Computed values

CrIr2Rh(010) surface (No. 40), 9.3-Å-thick slab / PET-OMat-S (machine-learned potential) / γ_surf: 2.5 J/m²
Mn2CoAl (P4mm) / BEEF-vdW / magnetic moment per atom: 1.7 μ_B/atom [experiment: Mn2CoAl (F-43m): saturation moment per atom = 0.515 μB (polycrystal, 5 K, SQUID VSM magnetisation)]